Calculated properties

IrHf$_{2}$Ge in P2$_{1}$/m, No. 11 by r2SCAN => enthalpy of formation -0.9 eV per atom
AuTlSe$_{2}$ in Pmmm, No. 47 by r2SCAN => V/N 29 A^3/atom
VCrO$_{3}$ in R-3, No. 148 by r2SCAN+U => crystallographic density D$_{x}$ 5.05 g/cc, energy above the convex hull of competing phases 1 meV per atom
NiK$_{2}$As$_{2}$ in Cmcm, No. 63, ISPIN = 1 by r2SCAN => computed electronic band gap 0.0 eV
Tl5S2Br in I4/mcm by r2SCAN+rVV10 => crystallographic density D$_{x}$ 8.45 g/cc, energy above the convex hull of competing phases 13 meV per atom, cohesive energy 2.97 eV per atom
Pb$_{2}$S$_{3}$ in Pnma, No. 62 by r2SCAN+rVV10 (remark: the crystal is unstable) => exothermicity of the O$_{2}$ uptake reaction 4.49 eV per molecule
YRbS$_{2}$ in R-3m, No. 166 by HSE06 => computed electronic band gap 3.3 eV; vs experiment: YRbS2 (R-3m): band gap = 4.04 eV (doped, band edge in photoluminescence excitation)
ScInZr2S6 in P63/mcm by r2SCAN+rVV10 => net magnetic moment μ 0.0 μB per atom
MgB$_{2}$O$_{4}$ in C2/c, No. 15 by r2SCAN => shear modulus 102 GPa, Young's modulus (Y) 253 GPa
RaNaSF in P4/nmm, No. 129 by HSE06 => computed lowest direct bandgap 3.96 eV
Eu$_{2}$PO$_{3}$N in C2/m, No. 12 by r2SCAN+rVV10 => net magnetic moment μ 2.0 μB per atom
Al$_{4}$Fe$_{5}$ in I4/mmm, No. 139 by r2SCAN (remark: the magnetic order is undecided) => maximum local magnetic moment 2.70 μB, μ_0M_s 0.00 T, absolute spin polarisation at the Fermi level 0.0 %, energy advantage of parallel spin alignment over the best alternative arrangement -0.8 meV per magnetic atom
NbLa$_{3}$Sb$_{5}$ in P6$_{3}$/mcm, No. 193 by HSE06 => computed electronic band gap 0.0 eV
Ba$_{2}$CrO$_{5}$C in Pmc2$_{1}$, No. 26 by r2SCAN+U+rVV10 => V/N 14 A^3/atom
rock-salt SnSb in Fm-3m, No. 225 by r2SCAN+rVV10 => enthalpy of formation 0.0 eV per atom
LiBe2P2N5 in Cmc21 by HSE06 => computed electronic band gap 6.3 eV